{"formula": "Hf2IrSi2", "sg": "C2/m", "case": "pressure: 2 GPa", "xc": "MACE-MPA-0 (machine-learned potential)", "volume [A^3/atom]": 16}
{"formula": "Cu5NiV2", "sg": "P-4m2", "xc": "SevenNet-l3i5 (machine-learned potential)", "E_form [eV per atom]": 0.1}
{"formula": "AlBaBr6", "sg": "Fm-3m", "case": "pressure: 3 GPa", "xc": "DFT (LDA)", "volume [A^3/atom]": 38}
{"formula": "Ce2Pt4Sn3Zn", "sg": "P-4m2", "xc": "DFT-PBEsol", "net magnetization [μB per atom]": 0.2}
{"formula": "Ag2Li7Mg5Ni4", "sg": "Cm", "case": "biaxial ε∥ = +0.5%, (001) plane", "xc": "DFT-PBEsol", "density of states N(E) averaged over approximately EF ± 0.4 eV [states/eV per atom]": 0.417, "strain energy per atom [meV/atom]": 0.247, "mean biaxial stress (tension positive) [GPa]": 0.537}
{"formula": "molybdenum digermanide (MoGe2)", "sg": "P6_222", "case": "biaxial ε∥ = +0.75%, (0001) plane", "xc": "r2SCAN0", "volume [A^3/atom]": 15, "experimental value": "unstrained MoGe2 (Pnma): volume = 15.65 Å³/atom (diffraction)"}
{"formula": "tin nitride (Sn3N4)", "sg": "Pnma", "xc": "HSEsol+SOC", "calculated band-gap energy [eV]": 1.6, "experimental value": "Sn3N4 (γ, spinel, Fd-3m): band gap = 1.55 eV"}
{"formula": "Ag6MnTi", "sg": "P4/mmm", "xc": "DFT-PBEsol", "density of states N(E) averaged over approximately EF ± 0.2 eV [states/eV per atom]": 0.813, "near-EF spin polarization [%]": -1.19, "highest spin moment of any atom [μ_B]": 4.075}
{"formula": "Au2Ag2In", "sg": "C2/c", "xc": "optB86b-vdW", "density of states N(E) averaged over approximately EF ± 0.2 eV [states/eV per atom]": 0.314}
{"formula": "HfNi3P4PdZr2", "sg": "Pm", "xc": "DFT-PBEsol", "volume [A^3/atom]": 15}
{"formula": "FeMnO7Sr3", "sg": "Cmmm", "xc": "DFT-r2SCAN", "density of states N(E) averaged over approximately EF ± 0.4 eV [states/eV per atom]": 0.107, "highest spin moment of any atom [μ_B]": 3.247, "relative energy vs. I4mm ordering [meV/atom]": 0.850}
{"formula": "Se4TeZr", "sg": "C2/m", "case": "+3% biaxial strain in (100), no Poisson relaxation", "xc": "rev-vdW-DF2", "mh* (harmonic average over directions) [m_0]": 0.513, "strain energy per atom [meV/atom]": 16.37, "mean biaxial stress (tension positive) [GPa]": 3.138}
{"formula": "Sb7O5F11", "sg": "C2", "case": "at 5 GPa", "xc": "GW (G0W0 from HSE06)", "calculated minimum vertical band gap [eV]": 5.851}
{"formula": "strontium pyroborate (Sr2B2O5)", "sg": "Immm", "xc": "HSE06+BSE", "EB of the lowest-lying direct exciton [eV]": 0.968, "refractive index n at 589 nm with electron-hole interaction": 1.653}
{"formula": "Pt7Sb", "sg": "Fm-3m", "xc": "PET-OMat-S (machine-learned potential)", "E_form [eV per atom]": -0.1}
{"formula": "Nb2Pt2Se5Te3", "sg": "P3m1", "xc": "r2SCAN+rVV10", "lowest q = 0 optical phonon frequency ν_opt (minus sign if imaginary) [cm-1]": 15.35}